First-principles data

DFT (PBEsol) run on Mg2Cd3Se4Te (space group Imm2) finished: ΔEf = -0.75 eV/atom
r2SCAN meta-GGA run on Cd₃PbSe₂Te₂ (space group Fmm2, #42) finished: ΔEf = -0.56 eV/atom
MS1 run on C2H4N2O2 (space group P21/c) (remark: doubtful: it includes the strain energy of another functional's geometry) finished: ΔEf = -0.42 eV/atom; vs experiment: formation enthalpy -331 kJ/mol (from enthalpy of combustion)
DFT-LDA run on In5GaAl2N4P4 (space group Pm) (remark: doubtful: it includes the strain energy of another functional's geometry) finished: ΔEf = -0.37 eV/atom
HSE06 hybrid DFT run on NbSi₇C₃Ge₅ (space group R3m, #160) (remark: doubtful: it includes the strain energy of another functional's geometry) finished: ΔEf = 0.36 eV/atom
r2SCAN meta-GGA run on Ti₄CoHg₃ (space group P4/mmm, #123) finished: ΔEf = -0.17 eV/atom
DFT (PBEsol) run on MnNi3Al2 (space group P4/mmm) finished: ΔEf = -0.44 eV/atom
HSE06 hybrid DFT run on Fe₃Co₃Pt₄ (space group P3m1, #156) finished: ΔEf = -0.21 eV/atom
r2SCAN meta-GGA run on Na₃VTe₄ (space group P4̄3m, #215) finished: ΔEf = -0.68 eV/atom
r2SCAN meta-GGA run on Mn₄Se₂STe (space group I4̄2m, #121) (remark: not the ground state; doubtful) finished: ΔEf = -0.83 eV/atom
DFT (PBEsol) run on Fe₃Pt (space group P4/mmm, #123) finished: ΔEf = -0.05 eV/atom
PET-OMat-S (machine-learned potential) run on Mo4TiSTe9 (space group Cm) (remark: doubtful: it includes the strain energy of another functional's geometry) finished: ΔEf = -0.37 eV/atom
PET-OMat-S (machine-learned potential) run on Y₄Zn₃Ga (space group R3̄m, #166) finished: ΔEf = -0.44 eV/atom
DFT-LDA run on CoPd2AuIn2 (space group P-4m2) (remark: doubtful: it includes the strain energy of another functional's geometry) finished: ΔEf = -0.09 eV/atom
MACE-MPA-0 (machine-learned potential) run on Ni4Ru3Al (space group Pmmm) finished: ΔEf = -0.05 eV/atom
r2SCAN meta-GGA run on Rb₂CdPbTe₄ (space group I4̄2m, #121) finished: ΔEf = -0.74 eV/atom